crystal	symmetry	theory	result	observed
NiCeC2	Amm2, no. 38	vdW-DF-cx	local spin moment on Ce 0.00 μB	ordered moment = 0.25 μB (orthorhombic NiCeC2 type, for Ce, neutron diffraction)
Cu2CeSi2	I4/mmm, no. 139	PBE	local spin moment on Ce 0.36 μB	ordered moment = 0.1 μB (for Ce, spin-density wave, stoichiometric, approximate, neutron scattering)
Ru4CeP12	Im-3, no. 204	HSEsol	local spin moment on Ce 0.90 μB	-
CsCeCdSe3	Cmcm	RPBE	local spin moment on Ce 1.01 μB	-
Os4CeP12	Im-3, no. 204	rVV10	local spin moment on Ce 0.00 μB	-
WCeO4Cl	Pc, no. 7	r2SCAN	local spin moment on Ce 0.91 μB	-
CeCo3B2	P6/mmm	PBE0	local spin moment on Ce 1.04 μB; local spin moment on Co 1.44 μB	-
Ru4CeSb12	Im-3, no. 204	r²SCANh	local spin moment on Ce 1.05 μB	-
CePO4	P21/c	PBE+D3	local spin moment on Ce 0.94 μB	-
CeS	Fm-3m	optB86b-vdW	local spin moment on Ce 0.00 μB	ordered moment = 0.57 μB (cubic, for Ce, 4.2 K)
Ce15B8N25	R-3c, no. 167	r²SCANh	local spin moment on Ce 0.78 μB	-
Ce6Si4S17	P-1, no. 2	r²SCAN+rVV10	local spin moment on Ce 1.00 μB	-
CeRu2Si2	I4/mmm	LDA	local spin moment on Ce 0.00 μB	-
Bi4Pd3Ce3	I-43d, no. 220	vdW-DF2	local spin moment on Ce 0.95 μB	-
CeRhAs	Pnma	revTPSS	local spin moment on Ce 0.00 μB	-
filled skutterudite Fe4CeP12	Im-3, no. 204	vdW-DF-cx	local spin moment on Ce 0.00 μB	-